Al1 As3 Ga2 (Imm2, no. 44) by HSE06@PBE → calculated band gap 1.6 eV
Mg1 S2 Zn1 (Cm, no. 8), (001) in-plane biaxial strain of +2.4%, no out-of-plane cell relaxation by HSE06@PBE → calculated band gap 3.6 eV
Ge1 Mg1 O6 Ti2 (R3, no. 146), (11-20)-plane biaxial strain: -1.5% by GGA-PBEsol → hole mass (harmonic mean over directions) 5.834 m_e, energy relative to the unstrained cell 3.647 meV/atom, mean in-plane stress, positive in tension -3.434 GPa
phenacite-type Ge3N4, under uniaxial strain of +2.4% in the [1-100] direction by MACE-MPA-0+D3(BJ) (machine-learned potential) → volume 13 Å³ per atom
Mg6 O8 V1 (I4/mmm, no. 139) by PBE+U → energy of formation -3.0 eV per atom
Cd4 S1 Se2 Te1 (Pm, no. 6) by HSE06@PBE → calculated smallest direct gap 1.009 eV
Mo2 Se1 Te3 (P3m1, no. 156), under uniaxial strain of +1% in the [0001] direction by PBE+rVV10L → calculated band gap 0.6 eV
Ga3ScO6 (R3) by revPBE → hole mass (harmonic mean over directions) 2.232 m_e
Ag1 Cu1 Ga2 Se4 (I-4, no. 82), (001)-plane biaxial strain: +1% by GGA-PBE → strain normal to the (001) plane -1.256 %
rutile SnO2 (P42/mnm), -3% biaxial strain in the (001) plane by PW91 → lowest optical phonon at the zone centre (negative if imaginary) -36.66 cm⁻¹
Ca2 Cu1 Fe1 O4 (P4/mmm, no. 123) by PBE+rVV10L → volume 12 Å³ per atom
Ba2 O6 Ti1 Zr1 (Pmm2, no. 25), under uniaxial strain of -0.8% in the [100] direction by GGA-PBEsol (remark: doubtful) → hole mass (harmonic mean over directions) 1.216 m_e
MnP-type ZrTe by GGA-PBE → lattice constant a 7.411 Å, lattice constant b 3.784 Å, lattice constant c 7.004 Å, density 7.399 g/cm³, mean distance to the nearest neighbour 2.880 Å, shortest distance from Zr to its first shell of neighbours 2.880 Å [experimental value: a = 7.391, b = 3.772, c = 6.943 Å (293 K, diffraction, on the paper's own axes)]
zinc blende AlP by GGA-PBEsol → bulk modulus 87 GPa [experimental value: bulk modulus = 95 GPa]
Al2 As5 B2 In4 Sb3 (Amm2, no. 38), applied [100]–[010] shear of +2.25% by DFT-LDA → energy relative to the unstrained cell 0.820 meV/atom, shear stress 0.482 GPa
C2 Hf1 W1 (Imma, no. 74) by GGA-PBE → density 14.14 g/cm³, mean distance to the nearest neighbour 2.226 Å, lattice constant a 6.348 Å, lattice constant b 8.996 Å, lattice constant c 6.358 Å
Mn1 Se3 Sn1 (R3, no. 146), under uniaxial strain of +2% in the [0001] direction by HSE → net moment 0.8 μB per atom
Co2 Pd1 (P63/mmc, no. 194) by PET-OMat-S (machine-learned potential) → energy of formation 0.2 eV per atom
Mn1 O3 Zr1 (R-3, no. 148) by GGA-PBEsol → lattice constant a 5.394 Å, lattice constant c 14.24 Å, density 5.391 g/cm³, mean distance to the nearest neighbour 2.053 Å, shortest distance from Zr to its first shell of neighbours 2.039 Å, longest distance from Zr to its first shell of neighbours 2.183 Å
In2Al5As5Sb2 (R3m) by PET-OMat-S (machine-learned potential) → lowest optical phonon at the zone centre (negative if imaginary) 27.70 cm⁻¹
Ge1 Ni3 Pd1 Si3 (Pm, no. 6) by GGA-PBEsol → density of states within about 0.2 eV of the Fermi level 0.306 states/eV per atom
CdMnTe2 (Cm) by GGA-PBE → largest spin moment on one atom 4.025 μB
Nb1 P1 (I41md, no. 109), P = 6 GPa by HSE (remark: doubtful: the step to a band edge, which was taken from another method's bands, may not hold here) → calculated band gap 0.0 eV [experimental value: Nb1 P1 (I41md) at ambient pressure: band gap = 0 eV (a metal, no gap)]
Ni1 Pt1 Si1 (P3m1, no. 156) by GGA-PBE → lattice constant a 3.895 Å, lattice constant c 6.280 Å, density 11.34 g/cm³, mean distance to the nearest neighbour 2.341 Å